DFT results

## TiTaGe (Pmmn, #59)
PET-OMAD-S (machine-learned potential) results
VRH shear modulus G: 57.79 GPa
Young's modulus (Voigt–Reuss–Hill average): 153.6 GPa
VRH Poisson's ratio: 0.329
polycrystalline longitudinal sound velocity: 4.754 km/s
transverse wave speed c_T in a polycrystalline solid: 2.402 km/s
Debye temperature Θ_D from the average sound velocity: 313.9 K

## Ti₂Se (P6₃/mmc, #194)
PBEsol results
remark: doubtful
phonon resistivity ρ_ph perpendicular to c at T = 300 K: 62.44 μΩ cm
phonon-limited resistivity along the c axis at 300 K: 206.6 μΩ cm
λ_e-ph: 0.179
electronic mean free path at T = 300 K: 4.091 nm

## Ti₂N (R-3m, #166)
PBEsol results
formation enthalpy: -1.39 eV atom⁻¹
measured: Ti2N (P42/mnm): formation enthalpy -397.4 kJ/mol, or -1.373 eV/atom (handbook value quoted as experimental)

## ZrPbO₄ (Cmmm, #65)
SevenNet-l3i5 (machine-learned potential) results
cell volume per atom: 14.0 Å3/atom

## RuNiGaAl (Pmmm, #47)
r2SCAN+rVV10 results
cell volume per atom: 12.5 Å3/atom

## ZnCuSi (F-43m, #216), on the lattice of AuCuSi
r2SCAN results
DOS within ~0.2 eV of E_F: 0.308 states/eV per atom
average Fermi velocity: 10.53 10⁵ m/s
direction-averaged Drude plasma frequency: 7.731 eV
product of resistivity and electron mean free path, averaged over directions: 9.076 10⁻¹⁶ Ω m²

## PtCuAl₂ (Fm-3m, #225)
HSE06 results
DOS within ~0.2 eV of E_F: 0.172 states/eV per atom
average Fermi velocity: 14.27 10⁵ m/s

## ordered HfSn₀.₅Si₀.₅O₄ (I-4m2, #119)
PBEsol results
remark: doubtful
m_h* (harmonic average over directions): 3.817 m₀

## AlPS₃Se (P1, #1)
PBEsol results
cell volume per atom: 22.9 Å3/atom

## CsCa₄As₃ (P4/mmm, #123)
SCAN+rVV10 results
formation enthalpy: -1.07 eV atom⁻¹

## Ti₆InBi (P-6m2, #187)
HSE06 results
lowest ω_opt(Γ) (< 0 if imaginary): 81.00 1/cm

## CsRbNa2S2 (P4mm)
PET-MAD-S 1.6 (machine-learned potential) results
incompressibility: 23 GPa

## Zr₂Ni₂GaSb (I-42d, #122)
PBEsol results
VRH shear modulus G: 80.08 GPa
Young's modulus (Voigt–Reuss–Hill average): 201.6 GPa
stiffness matrix element C11: 257.8 GPa
stiffness matrix element C12: 81.15 GPa
stiffness matrix element C13: 80.40 GPa
stiffness matrix element C33: 253.5 GPa

## FrLiHgS₂ (I-4m2, #119), +0.75% shear strain between [110] and [001]
Hartree-Fock results
computed band gap E_g: 8.16 eV

## CuNbVO6 (P1)
SevenNet-l3i5 (machine-learned potential) results
remark: without LO-TO splitting
ω_max(Γ): 890 1/cm

## Ti₃Mo (Cmcm, #63)
PBEsol results
remark: without LO-TO splitting
ω_max(Γ): 271 1/cm